Fe₉PtNi₂ [No. 123], at 5 GPa by PBE -> calculated energy band gap 0.00 eV
wurtzite MgTe, +2.4% biaxial strain in the (11-20) plane, other dimensions held by HSE06@PBE -> calculated energy band gap 2.84 eV; vs expt.: unstrained MgTe (β, wurtzite, P63mc): band gap 3.49 eV (direct)
In₃NPAs [No. 44] by LDA -> calculated energy band gap 0.00 eV
Ba₂LaNbO₆ [No. 12], -3.6% biaxial strain in the (001) plane, other dimensions held by HSE06@PBE -> calculated energy band gap 5.01 eV
rutile HfO₂ [No. 136] by r²SCAN -> calculated energy band gap 4.37 eV; vs expt.: HfO2 (phase not stated): band gap 5.6 eV
SnGeSi₂O₈ [No. 10], +3% uniaxial strain along [010] by GW (G₀W₀@PBEsol) -> calculated energy band gap 3.94 eV
SrAl₂TiO₆ [No. 123], on the lattice of SrAl2PbO6 by rSCAN -> calculated energy band gap 0.48 eV
CePbIn₂O₆ [No. 155] by HSE06 -> calculated energy band gap 1.66 eV
wurtzite AlSb, -0.5% biaxial strain in the (0001) plane by PBE -> calculated energy band gap 1.00 eV; vs expt.: unstrained AlSb (phase not stated): band gap 1.6 eV (indirect, approximate absorption edge, optical absorption)
Ba₂RuTiO₆ [No. 123] by HSE06 -> calculated energy band gap 0.00 eV
In₃GaAl₂N₆ [No. 8], -1.2% biaxial strain in the (001) plane by HSE06@PBE -> calculated energy band gap 1.99 eV
PdAu [No. 166], +0.75% biaxial strain in the (0001) plane by BLYP -> calculated energy band gap 0.00 eV
ferroelectric LiTaO₃ by vdW-DF -> calculated energy band gap 3.76 eV; vs expt.: band gap 4.6 eV
K₂O₆BrCl [No. 160], +3.6% uniaxial strain along [1-100], other dimensions held by HSEsol -> calculated energy band gap 5.90 eV
Sr3SiSe [P3m1] by LDA (VWN) -> calculated energy band gap 0.32 eV
InGaSeTe [No. 8] by HSE06 -> calculated energy band gap 0.75 eV
Zn4SSe2Te [P3m1], +0.8% biaxial strain in the (0001) plane by GLLB-SC -> calculated energy band gap 0.98 eV
In₂Ga₂SSe₃ [No. 156] by HSE06@PBE -> calculated energy band gap 1.03 eV
ThPt2 [Fd-3m], on the lattice of ThIr2 by PBEsol -> calculated energy band gap 0.00 eV; vs expt.: unstrained ThPt2 (I4/mmm): band gap 0 eV (metallic, no gap)
GaAlSb₂ [No. 115] by PBEsol0 -> calculated energy band gap 1.47 eV
Ge₂Sb₂Se₅ [No. 8], -0.8% biaxial strain in the (010) plane by HSEsol -> calculated energy band gap 0.15 eV
In₂GaP₃ [No. 156] by HSE06@PBE -> calculated energy band gap 1.11 eV
CsSnI₂Br [No. 74], Imma order by PBE0@PBE -> calculated energy band gap 1.30 eV; vs expt.: CsSnI2Br (phase not stated): optical gap 1.37 eV (Tauc plot)
Ti₂SiSn [No. 47] by LDA -> calculated energy band gap 0.00 eV